Calculated properties

We ran PET-OMat-S (machine-learned potential) on Ni3GeS4 (space group Pc) and found that its V/N is 16.9 Å³ per atom.
When Au$_{9}$Li (space group Pmmm) is calculated with r²SCAN, the V/N is 17.2 Å³ per atom.
We ran PBEsol on PdZrF$_{6}$ (space group R$\bar{3}$) (remark: doubtful: it relaxed to a cell whose proportions differ from the given one's by over 8%) and found that its V/N is 16.5 Å³ per atom.
We ran r²SCAN on Pt$_{2}$Ge$_{3}$ (space group P6$_{3}$/mmc) and found that its V/N is 17.8 Å³ per atom.
We ran PBEsol on NaTiTa$_{2}$O$_{6}$ (space group Fm$\bar{3}$m) and found that its V/N is 12.3 Å³ per atom.
We ran rVV10 on O1-NiO$_{2}$ (+0.8% uniaxial strain parallel to [1$\bar{1}$00]) (remark: doubtful: it relaxed to a cell whose proportions differ from the given one's by over 8%) and found that its V/N is 10.0 Å³ per atom.
When SnAg2BeTe4 (space group C2) is calculated with r²SCAN, the V/N is 30.3 Å³ per atom.
When Ti$_{2}$Nb$_{2}$C$_{3}$ (space group R$\bar{3}$m) is calculated with PBEsol, the V/N is 11.6 Å³ per atom.
When Sc2CI2 (space group P-3m1) is calculated with SCAN+rVV10, the V/N is 23.3 Å³ per atom.
We ran r2SCAN+D3(BJ) on C$_{7}$H$_{8}$Se (space group P2$_{1}$) (pressure: 0.5 GPa) and found that its V/N is 10.1 Å³ per atom.
When ordered SnS$_{0.2}$Te$_{0.8}$ (space group Imm2) (pressure: 2 GPa) is calculated with PET-MAD-S 1.6 (machine-learned potential), the V/N is 30.0 Å³ per atom.
We ran rSCAN on Ag (space group Im-3m) and found that its V/N is 17.4 Å³ per atom. When Ag (Fm-3m) is measured, the volume is 17.06 Å³/atom (diffraction).